Calculated properties

Q: What does HSEsol give for CsYHgTe3 (Cmcm)?
A: The calculated min. direct gap is 1.68 eV, the calculated fundamental gap including spin–orbit effects is 1.42 eV, the density is 6.12 g/cm3 and the energy relative to competing phases is -18 meV/atom.

Task: estimate the DFT (PBE) result for orthorhombic Eu2Si (Pnma).
Answer: density 6.35 g/cm3, energy relative to competing phases -1 meV/atom, cohesion energy 3.29 eV/atom and DOS at the Fermi level 0.46 per eV per atom

Task: estimate the r2SCAN+U result for CdCl2-type manganese dichloride.
Answer: E_form -1.64 eV/atom
Experiment gives it a formation enthalpy of -481.4 kJ/mol (298 K, quoted from the National Bureau of Standards tables).

Task: estimate the DFT (PBE) result for Ho5CdIO12 (P1).
Answer: density 7.93 g/cm3 and energy relative to competing phases -49 meV/atom

Task: estimate the DFT (PBE) result for TmPt4In (F-43m).
Answer: E_form -0.78 eV/atom

Task: estimate the r2SCAN+rVV10 result for tetragonal Cd2RaAs2 (I4/mmm).
Answer: E_form -0.72 eV/atom

Q: What does DFT (r2SCAN) give for orthorhombic InY2As (Cmcm)?
A: The average volume per atom is 26.5 Å³/atom.

Q: What does DFT (r2SCAN) give for La2Hg3Zn (P6/mmm)?
A: The average volume per atom is 25.8 Å³/atom.

Q: What does DFT (PBE) give for tetragonal BiPd2Gd5 (I4/mcm)?
A: The magnetic moment is 0.93 μB per atom.

Task: estimate the GW (G0W0 from r2SCAN) result for monoclinic AgYTl2Te3 (P21/m) (start: r²SCAN).
Answer: calculated energy band gap 1.42 eV

Task: estimate the r2SCAN+U+rVV10 result for VWCl5 (C2/m).
Answer: calculated energy band gap 3.27 eV

Task: estimate the DFT (r2SCAN) result for monoclinic La3BN8C3 (P2/m).
Answer: average volume per atom 17.9 Å³/atom

Task: estimate the r2SCAN+U fit to orders, mean field result for FeOF (Cm) (transition: Curie).
Answer: Curie temperature TC in the mean-field approximation (energy-mapping method) 814 K

Q: What does DFT (r2SCAN) give for orthorhombic CuPS (Imm2)?
A: The density is 4.08 g/cm3 and the cohesion energy is 3.68 eV/atom.

Q: What does r2SCAN0 give for tetragonal cesium calcium chloride (I4/mcm)?
A: The calculated energy band gap is 7.91 eV.

Q: What does HSE06+D3 give for tetragonal sodium bismuth sulfide (I41/amd)?
A: The magnetic moment is 0.00 μB per atom.